Simulation summary

Be3ZnTe4 (space group P-43m, No. 215), Au atom occupying a Be lattice site (Au(Be)), site fraction 1/12
functional: PBEsol
computed maximum gap around the Fermi energy: 1.512 eV
computed ε(lowest unoccupied) − ε(highest occupied): 0.000 eV

Cs4Au2HCl (space group P2/m, No. 10), neutral interstitial Cl (Cl(i)), supercell of 32 atoms
functional: r2SCAN
computed maximum gap around the Fermi energy: 1.165 eV
computed ε(lowest unoccupied) − ε(highest occupied): 0.000 eV

strontium orthostannate (space group P42/ncm, No. 138), Mg atom occupying a Sr lattice site (Mg(Sr)), site fraction 1/8
functional: HSE06
computed maximum gap around the Fermi energy: 4.322 eV
computed ε(lowest unoccupied) − ε(highest occupied): 4.322 eV
measured: undoped Sr2SnO4 (Cmce): optical gap = 4.6 eV (roughly, at an unstated temperature, by optical absorption)

Al2GeSe (space group I-42d, No. 122), S atom occupying a Se lattice site (S(Se)), site fraction 1/10
functional: r2SCAN
computed maximum gap around the Fermi energy: 1.501 eV
computed ε(lowest unoccupied) − ε(highest occupied): 1.501 eV

LiNbTe2 (space group P63/mmc, No. 194), neutral Nb-on-Te antisite (Nb(Te)), supercell of 32 atoms
functional: HSE06
computed maximum gap around the Fermi energy: 0.556 eV
computed ε(lowest unoccupied) − ε(highest occupied): 0.556 eV
total magnetic moment per cell: 1 Bohr magnetons
largest on-site spin moment: 0.601 Bohr magnetons

H3Sn2PCO3Cl2 (space group P-1)
functional: SCAN+rVV10
computed maximum gap around the Fermi energy: 3.713 eV
computed ε(lowest unoccupied) − ε(highest occupied): 3.713 eV

ordered Cd0.75Hg0.25Se0.25Te0.75 (space group P1, No. 1), As atom occupying a Te lattice site (As(Te)) (site 1 of 3), site fraction 1/12
functional: HSE06
computed maximum gap around the Fermi energy: 0.688 eV
computed ε(lowest unoccupied) − ε(highest occupied): 0.000 eV

hexagonal InGaO3, Fe atom occupying an In lattice site (Fe(In)), site fraction 1/6
functional: r2SCAN
remark: doubtful: two programs disagree under PBEsol
computed maximum gap around the Fermi energy: 1.687 eV
computed ε(lowest unoccupied) − ε(highest occupied): 1.687 eV
measured: undoped InGaO3 (β-Ga2O3 type, C2/m): band gap = 3.3 eV (approximate)